Calculated properties

* Al2PSb in P-4m2: HSE06@PBE theoretical band gap 1.2 eV
* PtCu2Al3 in Fmm2: DFT (r2SCAN) density of states within about 0.2 eV of the Fermi level 0.330 states/eV per atom
* Ge3SiC2 in P3m1: DFT (LDA) volume 15 Å³/atom
* Bi2Sb2Se3Te3 in Pm: hybrid DFT (HSE06) theoretical band gap 0.4 eV
* Al2YLaO6 in I-42m, under an applied pressure of 8 GPa: DFT-PBEsol theoretical band gap 3.6 eV
* MoPt in P-3m1: WC theoretical band gap 0.0 eV
* Sn2Pb2SeSTe2 in Pm, +0.5% (001) biaxial strain: DFT-PBE energy relative to the unstrained cell 0.292 meV/atom, mean in-plane stress, positive in tension 0.317 GPa
* RuTiLa2O6 in P4/mmm: DFT-PBEsol density of states within about 0.2 eV of the Fermi level 0.275 states/eV per atom
* CoPt2Ni in Pmmm, -4.5% biaxial strain in the (001) plane: SevenNet-l3i5 (machine-learned potential) volume 13 Å³/atom
* NiAs-type NiTe in P63/mmc: PW91 (remark: doubtful: it includes the strain energy of another functional's geometry) energy of formation -0.2 eV/atom; vs observed: formation enthalpy = -8.52 kcal/mol, or -0.185 eV/atom (NiAs type, 298 K)
* Al2InScO6 in P-3m1: MACE-MPA-0 (machine-learned potential) shear modulus (Hill average) 94.66 GPa, Young's modulus (Hill average) 242.9 GPa, elastic constant C11 289.8 GPa, elastic constant C12 137.9 GPa, elastic constant C13 131.6 GPa, elastic constant C33 299.5 GPa
* α-cristobalite-like CO2 in P41212: DFT-PBE density 3.124 g/cm³, mean distance to the nearest neighbour 1.376 Å, lattice constant a 4.072 Å, lattice constant c 5.645 Å, mean distance from the C site to its 4 nearest neighbours 1.403 Å; vs observed: CO2 (solid, Pa-3): density = 1.562 g/cm³ (194.65 K, dry ice)
* Bi2DyO4Cl in P4/mmm: DFT-PBE volume 17 Å³/atom; vs observed: volume = 16.52 Å³/atom (diffraction)
* Nb3HfSe8 in Cmmm: DFT-PBE volume 25 Å³/atom
* rocksalt ScN: DFT (LDA) volume 11 Å³/atom; vs observed: volume = 10.94 Å³/atom (diffraction)
* TaScC2 in R-3m, +1.6% (0001) biaxial strain: DFT (r2SCAN) volume 12 Å³/atom